First-principles data

Pb2SnTiO6 in Fm-3m, -0.75% biaxial strain in the (001) plane / r2SCAN+SOC / cell volume per atom 12.7 A^3/atom
TiMoAl₆ in P4/mmm, No. 123 / MACE-MPA-0 (machine-learned potential) / cell volume per atom 15.0 A^3/atom
PbSnO₂ in P4/nmm, No. 129 / PET-OMAD-S+D3(BJ) (machine-learned potential) / cell volume per atom 17.4 A^3/atom
ordered Ta₀.₂₅Nb₀.₇₅Se₂ in P2/m, No. 10, (100) plane strained biaxially by +1.5% / GFN1-xTB (tight binding) / cell volume per atom 18.8 A^3/atom
IrRh in P3̄m1, No. 164 / MACE-MPA-0 (machine-learned potential) / cell volume per atom 14.3 A^3/atom
W2MoReS8 in Imm2, -2.4% uniaxial strain along [100] / PBE+D3(BJ) / cell volume per atom 17.0 A^3/atom
CaC₂-III in C2/m, No. 12 / LDA / cell volume per atom 15.1 A^3/atom [measured: CaC2 (P-1): volume 16.32 Å³/atom (diffraction)]
W in Im3̄m, No. 229 / CHGNet 0.3.0 (machine-learned potential) / cell volume per atom 16.2 A^3/atom [measured: volume 15.85 Å³/atom (298 K, diffraction)]
Ge in P4₃2₁2, No. 96 / GFN1-xTB (tight binding) / cell volume per atom 22.4 A^3/atom [measured: volume 20.45 Å³/atom (diffraction)]
HgZnSe2 in P3m1, at 1.5 GPa / GGA-PBEsol / cell volume per atom 25.0 A^3/atom
Ti2Nb3VN6 in P3m1, +2% biaxial strain in the (0001) plane / PET-OMat-S (machine-learned potential) / cell volume per atom 10.3 A^3/atom
ordered Cd₀.₆Mg₀.₂Zn₀.₂Se₀.₂Te₀.₈ in C222, No. 21 / GGA-PBE / cell volume per atom 33.2 A^3/atom
cubic HgTe in F4̄3m, No. 216, 3 GPa / Stillinger-Weber (force field) / cell volume per atom 31.6 A^3/atom [measured: HgTe (F-43m) at ambient pressure: volume 33.70 Å³/atom (diffraction)]
Zr3TiO8 in I-42m, -1% biaxial strain in the (001) plane / GGA-PBE / cell volume per atom 11.2 A^3/atom
Mn2AlB2 MAB phase in Cmmm, spins alternating (100) planes / GGA-PBE / cell volume per atom 9.0 A^3/atom [measured: Mn2AlB2 (Cmmm): volume 9.35 Å³/atom (diffraction)]
cubic perovskite PbZrO₃ / PET-OMAD-S (machine-learned potential) / cell volume per atom 14.2 A^3/atom [measured: PbZrO3 (Pbam): volume 14.25 Å³/atom (300 K, diffraction)]